## tetragonal OSZn2 in No. 122
LDA results
calculated VBM–CBM gap: 1.24 eV
lab value: ZnO0.5S0.5 (alloy): band gap = 2.6 eV (film)

## hexagonal In3Ir2Zr3 in No. 189
mBEEF results
calculated VBM–CBM gap: 0.00 eV

## orthorhombic S2SeY2 in No. 71
evGW0@r2SCAN results
calculated VBM–CBM gap: 3.26 eV

## B2 CoFe in No. 221
r²SCAN results
calculated VBM–CBM gap: 0.00 eV
lab value: CoFe (phase not stated): band gap = 0 eV (metallic, no gap)

## trigonal BaGa4O8Sr in No. 162
rMS-RPBEl results
calculated VBM–CBM gap: 3.10 eV

## triclinic lithium persulfide (LiS) in No. 2
r²SCAN results
calculated VBM–CBM gap: 1.93 eV

## Heusler FeCo2Ge in Fm-3m, +2.4% uniaxial strain along [110], other dimensions held
MS-PBEl results
calculated VBM–CBM gap: 0.00 eV

## trigonal AgH6InRu in No. 149
HSE results
calculated VBM–CBM gap: 1.61 eV

## SrAlInSnO6 in R3, +2% biaxial strain in the (11-20) plane
HSE results
calculated VBM–CBM gap: 4.31 eV

## orthorhombic Al3As5Ga2 in No. 44
r2SCAN+rVV10 results
calculated VBM–CBM gap: 1.70 eV

## wolframite-type magnesium molybdate, at p = 4 GPa
r²SCAN results
calculated VBM–CBM gap: 2.92 eV
lab value: MgMoO4 (C2/m): optical gap = 4.97 eV (the energy at which the edge's Urbach tails converge, from 100 to 500 K, by optical absorption, on a single crystal)

## cubic IrMo7 in No. 200
LDA results
calculated VBM–CBM gap: 0.00 eV

## orthorhombic HfO4Sn in No. 65, at p = 6 GPa
N12-SX results
calculated VBM–CBM gap: 4.59 eV

## orthorhombic BaGa2GeIn in No. 44
HSE results
calculated VBM–CBM gap: 0.00 eV

## orthorhombic AuIrVW in No. 47
HSE12 results
calculated VBM–CBM gap: 0.00 eV

## hexagonal TeTi2 in No. 194
r²SCAN results
calculated VBM–CBM gap: 0.00 eV

## NbVPt8 in Cmmm, on the lattice of NbVAu8
LDA results
calculated VBM–CBM gap: 0.00 eV

## monoclinic Ni4S3Te in No. 6, +0.75% [100] uniaxial strain
TM results
calculated VBM–CBM gap: 0.00 eV

## rhombohedral rubidium iodate (RbIO3) in No. 160
GW (G0W0@PBE) results
calculated VBM–CBM gap: 4.65 eV
lab value: optical gap = 4.0 eV (at an unstated temperature)

## rhombohedral Ge7Pb in No. 146
r2SCAN+SOC results
calculated VBM–CBM gap: 0.00 eV

## kesterite-type copper magnesium tin sulfide
HSE results
calculated VBM–CBM gap: 1.44 eV
lab value: Cu2MgSnS4 (I-4): band gap = 1.55 eV (film, optical absorption)

## Sn4AsIBr4 in Cm
r²SCAN results
calculated VBM–CBM gap: 0.68 eV

## cubic KPRb2 in No. 225
HSE results
calculated VBM–CBM gap: 1.06 eV

## tetragonal Ca4Se3Te in No. 139
LDA results
calculated VBM–CBM gap: 1.75 eV